Calculated properties

With PET-OMat-S (machine-learned potential), we obtain for Ti5TaPt6 (Cmmm) a GH of 84.06 GPa, an aggregate Young's modulus Y (VRH) of 220.5 GPa, a Poisson's ratio (Voigt–Reuss–Hill average) of 0.311, a longitudinal acoustic velocity (polycrystalline average) of 4.675 km s⁻¹, an aggregate shear-wave velocity VS of 2.446 km s⁻¹ and an elastic-constant Debye temperature TD of 325.6 K. With PET-OMat-S (machine-learned potential), we obtain for MoIn2SbO8 (Cmmm) a GH of 70.86 GPa, an aggregate Young's modulus Y (VRH) of 185.7 GPa, a Poisson's ratio (Voigt–Reuss–Hill average) of 0.311, a longitudinal acoustic velocity (polycrystalline average) of 6.400 km s⁻¹, an aggregate shear-wave velocity VS of 3.354 km s⁻¹ and an elastic-constant Debye temperature TD of 479.5 K. Calculations on CrCu3 (I4/mmm) with PET-OMat-S (machine-learned potential) yield a GH of 49.51 GPa, an aggregate Young's modulus Y (VRH) of 130.2 GPa, a highest Gamma-point phonon wavenumber of the calculated cell of 253.0 1/cm, a Poisson's ratio (Voigt–Reuss–Hill average) of 0.314, a longitudinal acoustic velocity (polycrystalline average) of 4.785 km s⁻¹ and an aggregate shear-wave velocity VS of 2.490 km s⁻¹. With PET-MAD-S 1.6 (machine-learned potential), we obtain for CaF6LuNa (#143) a GH of 48.45 GPa, an aggregate Young's modulus Y (VRH) of 122.5 GPa, a c11 of 146.5 GPa, a c12 of 53.32 GPa, a c13 of 58.17 GPa and a c33 of 147.5 GPa. With PET-OMat-S+D3(BJ) (machine-learned potential), we obtain for TlGeBiI6 (P312) a GH of 4.21 GPa, an aggregate Young's modulus Y (VRH) of 11.59 GPa, a c11 of 24.80 GPa, a c12 of 15.55 GPa, a c13 of 12.07 GPa and a c33 of 17.55 GPa. With MACE-MPA-0 (machine-learned potential), we obtain for Ti4Pt2Si3Ge (Amm2) a GH of 77.12 GPa, an aggregate Young's modulus Y (VRH) of 198.2 GPa, a Poisson's ratio (Voigt–Reuss–Hill average) of 0.285, a longitudinal acoustic velocity (polycrystalline average) of 5.593 km s⁻¹, an aggregate shear-wave velocity VS of 3.065 km s⁻¹ and an elastic-constant Debye temperature TD of 413.1 K. With PET-OMat-S (machine-learned potential), we obtain for FO2Pd (#20) (on the lattice of NiO2F) a GH of 32.52 GPa, an aggregate Young's modulus Y (VRH) of 90.12 GPa, a Poisson's ratio (Voigt–Reuss–Hill average) of 0.386, a longitudinal acoustic velocity (polycrystalline average) of 5.358 km s⁻¹, an aggregate shear-wave velocity VS of 2.312 km s⁻¹ and an elastic-constant Debye temperature TD of 352.4 K. With PET-OMat-S (machine-learned potential), we obtain for CuSc6SeTe (#189) a GH of 37.04 GPa, an aggregate Young's modulus Y (VRH) of 95.07 GPa, a highest Gamma-point phonon wavenumber of the calculated cell of 260.2 1/cm, an energy relative to the ordered P-6 structure of 0.994 meV per atom, a Poisson's ratio (Voigt–Reuss–Hill average) of 0.283 and a longitudinal acoustic velocity (polycrystalline average) of 5.091 km s⁻¹. Calculations on MnFe6Pt (Pmm2) with PET-OMat-S (machine-learned potential) yield a GH of 70.37 GPa, an aggregate Young's modulus Y (VRH) of 174.3 GPa, a Poisson's ratio (Voigt–Reuss–Hill average) of 0.239, a longitudinal acoustic velocity (polycrystalline average) of 4.544 km s⁻¹, an aggregate shear-wave velocity VS of 2.663 km s⁻¹ and an elastic-constant Debye temperature TD of 381.4 K. With PET-MAD-S 1.6 (machine-learned potential), we obtain for B3Zr2 (#63) a GH of 169.7 GPa, an aggregate Young's modulus Y (VRH) of 383.8 GPa, a Poisson's ratio (Voigt–Reuss–Hill average) of 0.130, a longitudinal acoustic velocity (polycrystalline average) of 8.042 km s⁻¹, an aggregate shear-wave velocity VS of 5.243 km s⁻¹ and an elastic-constant Debye temperature TD of 756.9 K. Calculations on Au2Ag6As (Immm) with PET-OMAD-S (machine-learned potential) yield a GH of 29.69 GPa, an aggregate Young's modulus Y (VRH) of 82.09 GPa, a Poisson's ratio (Voigt–Reuss–Hill average) of 0.383, a longitudinal acoustic velocity (polycrystalline average) of 3.579 km s⁻¹, an aggregate shear-wave velocity VS of 1.561 km s⁻¹ and an elastic-constant Debye temperature TD of 204.5 K. Calculations on BaCuO6I (P-31m) with SevenNet-l3i5 (machine-learned potential) yield a GH of 16.36 GPa, an aggregate Young's modulus Y (VRH) of 45.08 GPa, a highest Gamma-point phonon wavenumber of the calculated cell of 520.7 1/cm, an energy relative to the ordered P312 structure of 345.9 meV per atom, a Poisson's ratio (Voigt–Reuss–Hill average) of 0.378 and a longitudinal acoustic velocity (polycrystalline average) of 4.121 km s⁻¹. Calculations on In6Ni2PdSn (#6) with SevenNet-0 (machine-learned potential) (remark: doubtful: it relaxed to a cell whose proportions differ from the given one's by over 8%) yield a GH of 9.71 GPa, an aggregate Young's modulus Y (VRH) of 27.61 GPa, a Poisson's ratio (Voigt–Reuss–Hill average) of 0.422, a longitudinal acoustic velocity (polycrystalline average) of 3.006 km s⁻¹, an aggregate shear-wave velocity VS of 1.104 km s⁻¹ and an elastic-constant Debye temperature TD of 134.2 K. Calculations on CrN (I4/mmm) with PET-OMat-S (machine-learned potential) yield a GH of 135.2 GPa, an aggregate Young's modulus Y (VRH) of 330.2 GPa, a Poisson's ratio (Voigt–Reuss–Hill average) of 0.221, a longitudinal acoustic velocity (polycrystalline average) of 7.783 km s⁻¹, an aggregate shear-wave velocity VS of 4.658 km s⁻¹ and an elastic-constant Debye temperature TD of 743.4 K. In the lab, CrN (B1-NaCl, Fm-3m) shows a Young's modulus of 400 GPa. In the lab, CrN (Fm-3m) shows a Poisson's ratio of 0.22 (film). Calculations on Pt4Ni3Ga (I4/mmm) with MACE-MPA-0 (machine-learned potential) yield a GH of 74.66 GPa, an aggregate Young's modulus Y (VRH) of 199.9 GPa, a c11 of 290.0 GPa, a c12 of 170.0 GPa, a c13 of 173.6 GPa and a c33 of 247.3 GPa. With MACE-MPA-0 (machine-learned potential), we obtain for BaSc2S4O12 (P-1) a GH of 19.74 GPa, an aggregate Young's modulus Y (VRH) of 51.04 GPa, a Poisson's ratio (Voigt–Reuss–Hill average) of 0.292, a longitudinal acoustic velocity (polycrystalline average) of 4.756 km s⁻¹, an aggregate shear-wave velocity VS of 2.576 km s⁻¹ and an elastic-constant Debye temperature TD of 339.1 K. Calculations on CrFe3Ta4 (#139) (I4/mmm order with 50% unlike pairs) with MACE-MPA-0 (machine-learned potential) yield a GH of 88.22 GPa, an aggregate Young's modulus Y (VRH) of 235.2 GPa, a highest Gamma-point phonon wavenumber of the calculated cell of 283.9 1/cm, an energy relative to the ordered P4/mmm structure of -5.229 meV per atom, a Poisson's ratio (Voigt–Reuss–Hill average) of 0.333 and a longitudinal acoustic velocity (polycrystalline average) of 5.097 km s⁻¹. With SevenNet-0 (machine-learned potential), we obtain for Ba2CdSeO6 (Fm-3m) a GH of 47.96 GPa, an aggregate Young's modulus Y (VRH) of 125.7 GPa, a c11 of 164.8 GPa, a c12 of 83.22 GPa, a c44 of 53.41 GPa and a Poisson's ratio (Voigt–Reuss–Hill average) of 0.310. Calculations on Pd5Pt3W4 (#5) with PET-OMat-S (machine-learned potential) yield a GH of 99.60 GPa, an aggregate Young's modulus Y (VRH) of 262.6 GPa, a Poisson's ratio (Voigt–Reuss–Hill average) of 0.318, a longitudinal acoustic velocity (polycrystalline average) of 4.718 km s⁻¹, an aggregate shear-wave velocity VS of 2.436 km s⁻¹ and an elastic-constant Debye temperature TD of 327.2 K. Calculations on AuCu5Sn6 (#12) with PET-MAD-S 1.6 (machine-learned potential) yield a GH of 27.78 GPa, an aggregate Young's modulus Y (VRH) of 75.05 GPa, a Poisson's ratio (Voigt–Reuss–Hill average) of 0.351, a longitudinal acoustic velocity (polycrystalline average) of 3.717 km s⁻¹, an aggregate shear-wave velocity VS of 1.782 km s⁻¹ and an elastic-constant Debye temperature TD of 222.0 K. With r2SCAN, we obtain for Al2As5In4N (#156) a GH of 31.49 GPa, an aggregate Young's modulus Y (VRH) of 81.87 GPa, a c11 of 109.2 GPa, a c12 of 48.73 GPa, a c13 of 38.75 GPa and a c33 of 145.8 GPa. Calculations on BiLaSbY (#160) with PET-OMAD-S (machine-learned potential) yield a GH of 19.83 GPa, an aggregate Young's modulus Y (VRH) of 52.82 GPa, a c11 of 77.16 GPa, a c12 of 32.19 GPa, a c13 of 45.77 GPa and a c33 of 69.05 GPa. Calculations on Al6RhRu5 (#65) with PET-OMat-S (machine-learned potential) yield a GH of 99.19 GPa, an aggregate Young's modulus Y (VRH) of 254.2 GPa, a Poisson's ratio (Voigt–Reuss–Hill average) of 0.281, a longitudinal acoustic velocity (polycrystalline average) of 6.438 km s⁻¹, an aggregate shear-wave velocity VS of 3.551 km s⁻¹ and an elastic-constant Debye temperature TD of 494.2 K. With Stillinger-Weber (force field), we obtain for CdHg4Se2Te3 (#160) a GH of 17.29 GPa, an aggregate Young's modulus Y (VRH) of 46.08 GPa, a c11 of 70.97 GPa, a c12 of 34.21 GPa, a c13 of 32.17 GPa and a c33 of 74.38 GPa. With optB88-vdW, we obtain for CSe2 (#136) a GH of 1.96 GPa, an aggregate Young's modulus Y (VRH) of 5.36 GPa, a c11 of 6.95 GPa, a c12 of 5.92 GPa and a c13 of 6.37 GPa. Calculations on ClCsF2 (#194) with BLYP yield a GH of 1.59 GPa, an aggregate Young's modulus Y (VRH) of 4.58 GPa, a c11 of 18.67 GPa, a c12 of 10.99 GPa and a c13 of 11.64 GPa. With SevenNet-0 (machine-learned potential), we obtain for LiRhSbSc (#216) a GH of 19.47 GPa, an aggregate Young's modulus Y (VRH) of 55.30 GPa, a c11 of 122.4 GPa, a c12 of 111.3 GPa, a c44 of 41.92 GPa and a Poisson's ratio (Voigt–Reuss–Hill average) of 0.420. Calculations on CaSSrTe (#160) with PET-MAD-S 1.6+D3(BJ) (machine-learned potential) yield a GH of 29.65 GPa, an aggregate Young's modulus Y (VRH) of 73.54 GPa, a c11 of 81.68 GPa, a c12 of 25.40 GPa, a c13 of 33.06 GPa and a c33 of 78.12 GPa. With PET-OMat-S (machine-learned potential), we obtain for Fe2Pt2Rh3 (#12) (remark: not the ground state) a GH of 90.59 GPa, an aggregate Young's modulus Y (VRH) of 216.1 GPa, a Poisson's ratio (Voigt–Reuss–Hill average) of 0.193, a longitudinal acoustic velocity (polycrystalline average) of 4.175 km s⁻¹, an aggregate shear-wave velocity VS of 2.576 km s⁻¹ and an elastic-constant Debye temperature TD of 350.3 K. Calculations on Ag3Ni4 (#139) with EAM (force field) yield a GH of 35.20 GPa, an aggregate Young's modulus Y (VRH) of 95.67 GPa, a c11 of 157.9 GPa, a c12 of 69.73 GPa, a c13 of 107.6 GPa and a c33 of 137.3 GPa. With SevenNet-0 (machine-learned potential), we obtain for NbRuMo4 (Cmmm) a GH of 40.29 GPa, an aggregate Young's modulus Y (VRH) of 114.5 GPa, a Poisson's ratio (Voigt–Reuss–Hill average) of 0.421, a longitudinal acoustic velocity (polycrystalline average) of 5.439 km s⁻¹, an aggregate shear-wave velocity VS of 2.004 km s⁻¹ and an elastic-constant Debye temperature TD of 269.1 K. With r2SCAN, we obtain for Cs4CuKO2Se (#123) a GH of 8.14 GPa, an aggregate Young's modulus Y (VRH) of 21.72 GPa, a c11 of 38.30 GPa, a c12 of 9.71 GPa and a c13 of 13.38 GPa.